{"formula": "GePbS3", "case": "neutral Pb vacancy in a sheet, 20-atom supercell", "xc": "PBE+D3(BJ)", "remark": "doubtful", "electron affinity [eV]": 5.3}
{"formula": "C2MoSi", "sg": "P63mc", "case": "(11-20) slab, 6.2 Å thick", "xc": "PBE", "surface energy [J/m²]": 1.8}
{"formula": "ordered In0.6Ga0.2Al0.2Sb", "sg": "R3m", "case": "(11-20) slab, 4.5 Å thick", "xc": "PBEsol", "electron affinity [eV]": 3.8}
{"formula": "ordered Rb0.5Na0.5Ta2O6", "sg": "F-43m", "xc": "PBEsol", "formation energy [eV per atom]": -2.5}
{"formula": "W2Mo intermetallic", "sg": "P-3m1", "case": "(10-10) slab, 7.7 Å thick", "xc": "LDA", "work function [eV]": 4.2}
{"formula": "C49-Si2Ti", "xc": "PBE", "density of states within about 0.4 eV of the Fermi level [states/eV per atom]": 0.296}
{"formula": "wurtzite ZnS", "sg": "P63mc", "case": "Br substituting for S, 1 in 18", "xc": "LDA", "remark": "doubtful: it includes the strain energy of another functional's geometry", "substitution energy [eV]": 2.1}
{"formula": "ordered Al0.625Ga0.375Te0.5Se0.5", "case": "neutral Al on the Ga site (next to 1 Al and 3 Se) in a sheet, 32-atom supercell", "xc": "PBEsol", "ionization potential [eV]": 5.1}
{"formula": "Fe3CoPdNi intermetallic", "sg": "Amm2", "xc": "PBEsol", "lattice constant a [Å]": 3.565, "lattice constant b [Å]": 3.639, "lattice constant c [Å]": 10.75, "density [g/cm³]": 9.325, "mean distance to the nearest neighbour [Å]": 2.484, "shortest distance between two atoms [Å]": 2.443}
{"formula": "BiSb3Te6", "case": "Cl substituting for Te (site 2 of 6) in a sheet, 1 in 12", "xc": "PBE", "remark": "doubtful", "work function [eV]": 4.4}
{"formula": "Ti2SiO6", "sg": "C2", "xc": "PBE", "calculated band gap [eV]": 3.6}
{"formula": "BrCl2Li3", "sg": "I4/mmm", "xc": "PBEsol", "shear modulus (Hill average) [GPa]": 21.99, "Young's modulus (Hill average) [GPa]": 54.11, "elastic constant C11 [GPa]": 63.28, "elastic constant C12 [GPa]": 17.72, "elastic constant C13 [GPa]": 19.32, "elastic constant C33 [GPa]": 62.11}
{"formula": "Ru4Te5Se3", "sg": "R3", "xc": "PET-OMat-S (machine-learned potential)", "volume [Å³ per atom]": 21}
{"formula": "AgAl intermetallic", "sg": "R-3m", "case": "(11-20) slab, 5.8 Å thick", "xc": "optB88-vdW", "density of states within about 0.2 eV of the Fermi level [states/eV per atom]": 0.313}
{"formula": "orthorhombic LaO3Sc", "case": "neutral Sc vacancy, 40-atom supercell, referenced to the pure elements", "xc": "PET-OMat-S (machine-learned potential)", "formation energy [eV]": 12.9}
{"formula": "gallium aluminum arsenide Ga2AlAs3", "sg": "P21", "xc": "r2SCAN", "lattice constant a [Å]": 4.001, "lattice constant b [Å]": 6.588, "lattice constant c [Å]": 10.57}
{"formula": "cubic Ag2O", "case": "F on the O site, F doping level: 12.5%", "xc": "PBE", "lattice constant a [Å]": 4.865, "mean distance from the doped site to its 4 nearest neighbours [Å]": 2.261, "change in volume per atom [%]": 3.311}
{"formula": "CHfN2Ti2", "sg": "Imm2", "case": "(010) slab, 4.3 Å thick", "xc": "optB88-vdW", "work function [eV]": 3.0}
{"formula": "ordered Ga1.5Al1.5N2P", "sg": "Cm", "xc": "PBE+D3(BJ)", "formation energy [eV per atom]": -0.7}
{"formula": "palladium telluride PdTe2", "sg": "Pa-3", "case": "(111) slab, 3.8 Å thick", "xc": "PBEsol", "calculated band gap [eV]": 0.0, "experiment": "bulk PdTe2 (P-3m1): band gap = 0 eV (a metal, no gap)"}
{"formula": "CNb2O", "sg": "R-3m", "case": "neutral O vacancy, 28-atom supercell, referenced to the pure elements", "xc": "PBEsol", "formation energy [eV]": 3.0}
{"formula": "ordered W0.5Mo0.5Se2", "case": "two-dimensional (2D) nanosheet", "xc": "PBE", "ionization potential [eV]": 5.2}
{"formula": "ordered Al1.5Ga0.5O3", "sg": "R3", "xc": "SevenNet-l3i5 (machine-learned potential)", "volume [Å³ per atom]": 9}
{"formula": "Na8O10SeTe", "sg": "P1", "xc": "PBE", "mean electron effective mass [electron masses]": 0.51}